Simulation summary

Ba2YCu5S6 (C2/m) was studied in r²SCAN, where its S 3p-band center vs. VBM (occupied states) equals -3.63 eV.

Within r²SCAN, Zn3Rh2Sr (Cmcm, No. 63) is found to have an average Sr Bader charge of 1.39 e, an average Rh Bader charge of -0.83 e and an average Zn Bader charge of 0.09 e.

Sn4AlMg3Sr2 (P-4m2, No. 115) was studied in r²SCAN, where its elastic constant C11 equals 51.1 GPa, its elastic constant C12 equals 49.8 GPa, its elastic constant C13 equals 24.5 GPa, its elastic constant C33 equals 86.6 GPa, its elastic constant C44 equals 21.8 GPa and its elastic constant C66 equals 14.9 GPa.

Within r²SCAN, Au5MgGe (P4/mmm, No. 123) is found to have a Fermi-level DOS including spin-orbit effects of 0.34 per eV per atom.

Within r²SCAN, Be2CeKH8 (R-3m, No. 166) is found to have a valence-band separation Ev1 − Ev2 within the VBM spin channel of 2.28 eV.

Na2NiV2O4F6·2H2O (P21/c) was studied in r2SCAN+U, where its nickel 3d occupation number per atom equals 8.1, its Ni 3d-band center vs. VBM (occupied states) equals -2.19 eV, its vanadium 3d occupation number per atom equals 2.8, its V 3d-band center vs. VBM (occupied states) equals -3.61 eV, its oxygen 2p occupation number per atom equals 4.8 and its O 2p-band center vs. VBM (occupied states) equals -2.93 eV.

DyNiGa4 (Cmcm) was studied in r²SCAN, where its width of the hyperbolic frequency range equals 0.00 eV and its average interband ε₂ between 800 and 2500 nm equals 44.

Within r²SCAN, Sn2La3Ge2 (Immm, No. 71) is found to have a dip position in the reflection spectrum of 600 nm and a reflectance R(λ_dip) of 41 %.

Within r2SCAN+rVV10, InKSbH (R3m, No. 160) is found to have a distance to the convex hull of 24 meV/atom, an atomisation energy per atom of 2.54 eV/atom, a theoretical density of 4.01 g/cm³ and a formation enthalpy with spin-orbit coupling of -0.367 eV/atom.

In experiments on TiAs2O7 (P21/c), the volume is 13.49 Å³/atom (298 K, diffraction). titanium pyroarsenate (P2_1/c, No. 14) was studied in r²SCAN, where its atomic volume equals 13.7 Å³ per atom.

Within r²SCAN, IrMoTa2 (Fm-3m, No. 225) is found to have a tantalum 5d occupation number per atom of 3.8, a centroid of the occupied Ta 5d PDOS (EF = 0) of -3.51 eV, a molybdenum 4d occupation number per atom of 5.5, a centroid of the occupied Mo 4d PDOS (EF = 0) of -2.82 eV, an iridium 5d occupation number per atom of 7.8 and a centroid of the occupied Ir 5d PDOS (EF = 0) of -4.46 eV.

Within HSE, SnMg2F6 (P-31m, No. 162) is found to have a calculated band-gap energy of 5.49 eV.

Within r2SCAN+U, Co2ZnBaF8 (P-1, No. 2) is found to have an average Bader volume of Ba of 24.9 Å3, an average Bader volume of Zn of 8.8 Å3, an average Bader volume of Co of 11.2 Å3 and an average Bader volume of F of 14.3 Å3.

Within r²SCAN, CrMo3 (Fm-3m, No. 225) is found to have a L* of 82, a CIE 1976 a* coordinate of -1, a color parameter b* of -1 and a chroma C* of 1.

Within r2SCAN+rVV10, ordered SnSe0.75S0.25 (P2/c, No. 13) is found to have a centroid of the occupied S 3p PDOS (EF = 0) of -3.93 eV.

Al6AuPd5 (Cmmm, No. 65) was studied in r²SCAN, where its Drude plasma frequency equals 7.46 eV, its Fermi-surface rms average of vF equals 10.8 ×10⁵ m/s, its λ × ρ0 equals 9.79 ×10⁻¹⁶ Ω m², its smallest principal plasma frequency equals 7.30 eV, its ħω_p (max) equals 7.66 eV and its ρλ product along the best axis equals 9.28 ×10⁻¹⁶ Ω m².

NpK2O2Cl4 (C2/m, No. 12) was studied in r2SCAN+rVV10, where its ΔEf equals -2.42 eV/atom.

calcium zirconium selenide (Pnma, No. 62) was studied in r2SCAN+rVV10, where its average Ca Bader charge equals 1.53 e, its average Zr Bader charge equals 2.05 e and its average Se Bader charge equals -1.19 e.

Al3Co2 (I4/mmm, No. 139) was studied in r²SCAN, where its absorptive part of the interband relative permittivity at 3 eV equals 15 and its absorptive part of the interband relative permittivity at 5 eV equals 16.

C8H12N2O6 (P2_1, No. 4) was studied in r2SCAN+rVV10, where its carbon 2p occupation number per atom equals 2.5, its C 2p-band center vs. VBM (occupied states) equals -5.36 eV, its hydrogen 1s occupation number per atom equals 0.6, its H 1s-band center vs. VBM (occupied states) equals -6.23 eV, its oxygen 2p occupation number per atom equals 4.7 and its O 2p-band center vs. VBM (occupied states) equals -3.45 eV.

Within r²SCAN, SnRuLa (C2/m, No. 12) is found to have a L* of 75, a CIE 1976 a* coordinate of 0.00, a color parameter b* of 6 and a chroma C* of 6.

Within r²SCAN, Ru3Mg3Ge2Si (P-62m, No. 189) is found to have an elastic constant C11 of 267 GPa, an elastic constant C12 of 105 GPa, an elastic constant C13 of 103 GPa, an elastic constant C33 of 178 GPa and an elastic constant C44 of 70.5 GPa.

YSc2MgCu4 (R-3m) was studied in r²SCAN, where its absorptive part of the interband relative permittivity at 0.5 eV equals 102, its absorptive part of the interband relative permittivity at 0.75 eV equals 68, its absorptive part of the interband relative permittivity at 1 eV equals 38, its absorptive part of the interband relative permittivity at 1.25 eV equals 21, its absorptive part of the interband relative permittivity at 1.5 eV equals 11 and its absorptive part of the interband relative permittivity at 2 eV equals 9.7.

In5Pt2Zr4 (P2/m, No. 10) was studied in r²SCAN, where its resistivity–mean free path product along the worst axis equals 39.3 ×10⁻¹⁶ Ω m².

Within r²SCAN, NiAuBi2 (P-3m1) is found to have a nickel electric field gradient (Vzz) of -2.98 ×10²¹ V/m², an electric field gradient asymmetry η at the nickel nucleus of 0.00, a magnitude of e²qQ/h at the Ni site of 11.7 MHz, a highest-frequency Ni NQR line of 5.84 MHz, a bismuth electric field gradient (Vzz) of 4.88 ×10²¹ V/m² and an electric field gradient asymmetry η at the bismuth nucleus of 0.00.

Within r²SCAN, Mg2Au8Ga (Immm) is found to have a reflectivity for light of wavelength 450 nm of 66 %, a reflectivity for light of wavelength 550 nm of 71 %, a reflectivity for light of wavelength 633 nm of 75 % and a reflectivity for light of wavelength 650 nm of 76 %.

Within r²SCAN, Cr2Ca3Li4N6 (C2/m, No. 12) is found to have a ΔEf of -0.93 eV/atom.

Within r²SCAN, AuCa2Ba (Cmcm, No. 63) is found to have a theoretical density of 4.55 g/cm³.

Al5Mg2Y (I4/mmm, No. 139) was studied in r²SCAN, where its shortest Mg–Al distance equals 2.96 Å and its shortest Y–Al distance equals 2.98 Å.

Within r²SCAN, PdNi2CoN (P4/mmm, No. 123) is found to have a L* of 76, a CIE 1976 a* coordinate of 1, a color parameter b* of 9 and a chroma C* of 10.

Mo2InCuO8 (C2/c, No. 15) was studied in r²SCAN, where its bulk modulus equals 129 GPa.

Within r2SCAN+rVV10, PuTl3Sb2Te6 (C2/m, No. 12) is found to have a shortest Sb–Te distance of 3.06 Å, a shortest Pu–Te distance of 3.13 Å and a shortest Tl–Te distance of 3.39 Å.